1. ZrSrN2 in R-3m: rev-vdW-DF2 (remark: doubtful: the gap is so narrow that the bands may be crossed or inverted) calculated direct band gap 0.604 eV
2. InSc3N4 in I4/mmm, pressurized to 3 GPa: HSE calculated direct band gap 1.789 eV
3. Cu3AsS4 in Pmn2_1, under biaxial strain of +1% in the (100) plane: r²SCAN (remark: doubtful: the gap is so narrow that the bands may be crossed or inverted) calculated electronic band gap 0.1 eV; vs measured: unstrained Cu3AsS4 (Pmn21): band gap = 1.24 eV
4. indium antimonide (InSb), under biaxial strain of +2% in the (001) plane: r²SCAN mass density 5.472 g/cm³, mean NN distance 2.858 Å, shortest In–X distance (X in the first shell) 2.858 Å, maximum first-shell In–neighbour separation r_max 2.858 Å, strain along the (001) plane normal -2.130 %; vs measured: unstrained InSb (cubic, F-43m): density = 5.775 g/cm³ (300 K)
5. BN in Fmm2: rVV10 calculated direct band gap 4.495 eV; vs measured: BN (hexagonal (layered), P63/mmc): smallest direct gap = 6.42 eV (film, 300 K, photocurrent excitation spectroscopy)
6. GaY3Se2 in Immm, under biaxial strain of -2% in the (001) plane: GGA-PBEsol minimum optical phonon frequency ω_min at the Γ point (imaginary modes negative) 89.77 cm⁻¹
7. VMoCr2N4 in P3m1, under biaxial strain of +1.6% in the (0001) plane: HSE mean density of states in a window of roughly ±0.2 eV centred on EF 0.346 states/eV per atom, energy relative to the unstrained structure 10.62 meV per atom, direction-averaged in-plane stress σip (positive for tension) 11.93 GPa
8. TaNbP2 in Pmm2, +0.75% biaxial strain in the (010) plane: r²SCAN maximum first-shell Ta–neighbour separation r_max 2.546 Å, strain along the (010) plane normal -0.590 %
9. PtYGe3 in I4mm: r²SCAN mean density of states in a window of roughly ±0.2 eV centred on EF 0.260 states/eV per atom, direction-averaged ωp 4.780 eV, intraband plasma frequency ωp (E ∥ ab) 5.464 eV, free-carrier plasma energy in the c direction 2.972 eV, direction-averaged ρλ 19.59 10⁻¹⁶ Ω m², bulk resistivity × MFP, basal plane 15.40 10⁻¹⁶ Ω m²
10. Al2AuTi3 in P4/mmm: MACE-MPA-0 (machine-learned potential) elastic tensor component C44 100.5 GPa, Hill-averaged Poisson ratio 0.297, vL (polycrystal) 5.723 km/s, S-wave velocity of the polycrystalline material 3.076 km/s, ΘD (elastic) 401.8 K
11. beta-tin in I4_1/amd, under biaxial strain of +0.8% in the (100) plane: MACE-MPA-0 (machine-learned potential) energy relative to the unstrained structure 0.706 meV per atom, direction-averaged in-plane stress σip (positive for tension) 0.479 GPa
12. BiTl2AsTe4 in P2/m: r²SCAN average volume per atom 33 Å³ per atom
13. bromine pentafluoride (BrF5) in Cmc2_1, pressurized to 4.5 GPa: HSE06+D3(BJ) calculated direct band gap 5.537 eV
14. ZrBaTe3 in Cmmm: MACE-MPA-0 (machine-learned potential) average volume per atom 36 Å³ per atom
15. Fe2P-type Pd2Ge: GGA-PBEsol formation energy per atom -0.6 eV per atom
16. CdPdMgBa in R3m: HSE K0 34 GPa
17. HfRhNiSn in F-43m: DFT-LDA minimum optical phonon frequency ω_min at the Γ point (imaginary modes negative) 72.29 cm⁻¹
18. AgPtSc in I4mm: SCAN formation energy per atom -0.8 eV per atom
19. InCdSr in C2/m: GGA-PBEsol mean density of states in a window of roughly ±0.2 eV centred on EF 0.460 states/eV per atom, GH 25.33 GPa, Young's modulus E in the Hill approximation 62.87 GPa, direction-averaged ωp 3.578 eV, direction-averaged ρλ 23.08 10⁻¹⁶ Ω m², Hill-averaged Poisson ratio 0.241
20. CdI2-type hafnium diselenide: r2SCAN+D3(BJ) (remark: without LO-TO splitting) highest-frequency Γ mode without LO–TO splitting 223 cm⁻¹
21. Sn2C in I-4m2: vdW-DF-cx average volume per atom 22 Å³ per atom
22. Mg6Pd2Cu in P-3m1: GGA-PBEsol mean density of states in a window of roughly ±0.2 eV centred on EF 0.362 states/eV per atom
23. AgNa2K3Te3 in Amm2: SevenNet-l3i5 (machine-learned potential) average volume per atom 33 Å³ per atom
24. SnSSe in P-3m1: PET-MAD-S 1.6 (machine-learned potential) (remark: doubtful: it includes the strain energy of another functional's geometry) formation energy per atom -0.4 eV per atom